Simulation summary

compound  symmetry  case  theory  remark  result  experimental value
Y₄Au₅In (110) surface  P4/mmm  slab thickness = 10.0 Å  r²SCAN  -  specific surface energy 0.92 J m⁻²  -
Li2Cu2TiS4  I-42m  neutral S vacancy, 36-atom cell, from the pure elements  r2SCAN+rVV10  -  formation enthalpy 4.28 eV  -
ScRu₂RhGa₄  R3̄m  Ge_Ga (next to 6 Ga, 3 Rh, 4 Ru and 1 Sc), 1 in every 16 substituted  MACE-MPA-0 (machine-learned potential)  -  substitution energy 0.35 eV  -
GaMg₃  Pm3̄m  -  DFT-LDA  -  N(E) within ~0.4 eV of EF 0.427 states/eV per atom  -
La₄Pd₂Ag₅ (100) surface  P2/m  slab thickness = 14.8 Å  HISS  doubtful: it includes the strain energy of another functional's geometry  specific surface energy 0.85 J m⁻²  -
Li3TaO4  P2/c  neutral Li vacancy (site 1 of 6), 48-atom cell  DD-RSH-CAM  doubtful  calculated largest gap near EF 4.066 eV  undoped Li3TaO4 (alloy, Fm-3m): band gap = 4.65 eV
InVO4  -  (001) film, about 7 Å thick, with S for the outermost O  mTASK  -  N(E) within ~0.2 eV of EF 0.270 states/eV per atom; spin polarisation of the electronic states near the Fermi level 78.80 %; largest local spin magnetic moment μ_spin 1.397 Bohr magnetons  -
AgCrTe₂ (101̄0) surface  R3̄m  slab thickness = 4.5 Å  MS1  doubtful: it includes the strain energy of another functional's geometry  specific surface energy 0.49 J m⁻²  -
Ru4Al23Pb  Cm  -  GGA-PBEsol  -  N(E) within ~0.4 eV of EF 0.304 states/eV per atom  -
La2ReO5  I4/m  (101) surface, 9.9 Å film  CHGNet 0.3.0 (machine-learned potential)  -  specific surface energy 0.81 J m⁻²  -
CdZn7S7Se  P3m1  Sb substituting for Se, 1 in 4  HSE  doubtful  total spin magnetic moment of the cell 0.000 Bohr magnetons; largest local spin magnetic moment μ_spin 0.000 Bohr magnetons  -
BeZnS₂ (100) surface  Pna2₁  slab thickness = 6.2 Å  SCAN+rVV10  doubtful: it includes the strain energy of another functional's geometry  specific surface energy 0.64 J m⁻²  -
NbMoRuC  P6̄m2  -  r2SCAN+D3(BJ)-ATM  -  average volume per atom 13.2 Å3/atom  -
FeSi2  Cmce  Br substituting for Fe (site 2 of 2), 1 in 16  GGA-PBEsol  -  total spin magnetic moment of the cell 0.906 Bohr magnetons; largest local spin magnetic moment μ_spin 0.193 Bohr magnetons  -
Mg4Co  C2/c  (001) surface, 11.7 Å film  DFT-LDA  -  magnetic moment per atom 0.11 Bohr magnetons per atom  -
NbWTe₄  P3̄m1  neutral V_Nb, 48 atoms per supercell, pure elements as reference  MACE-MPA-0 (machine-learned potential)  doubtful: it includes the strain energy of another functional's geometry  formation enthalpy 2.76 eV  -
Mn₃Cr₂Fe₃Co₃Si₅  R3m  -  MACE-MPA-0 (machine-learned potential)  -  average volume per atom 10.9 Å3/atom  -
MgBi₂Te₄  R3̄m  2D sheet, 2-layer slab  GAM  -  conduction band minimum below the vacuum level 3.90 eV  -
HfZr₄Zn (110) surface  P4/mmm  slab thickness = 8.9 Å  BEEF-vdW  -  N(E) within ~0.2 eV of EF 1.552 states/eV per atom  -
Ga₂Al₅P₄As₃  R3m  -  r²SCAN  -  a 3.931 Å; unit-cell parameter c 67.38 Å  -
ordered Ga₀.₇₅Al₀.₂₅As (112̄0) surface  P3m1  slab thickness = 6.0 Å  PBE0@PBE  -  calculated energy gap 2.22 eV  Ga0.75Al0.25As (alloy, F-43m): band gap = 1.81 eV (film, 300 K, direct, reflectivity)
scheelite LaNbO₄ (101) surface  -  slab thickness = 14.6 Å  GGA-PBEsol  -  conduction band minimum below the vacuum level 1.28 eV  -
Cs2AgBiBr6  Fm-3m  -  GGA-PBEsol  -  average volume per atom 35.0 Å3/atom  -
Ru₂Co₂NiAl₅  -  (112̄0)-oriented slab, slab thickness of about 8 Å, indexed in the ordered cell, Al atoms nearest the surface replaced with Ga  DFT-LDA  -  E_vac − EF 5.08 eV  -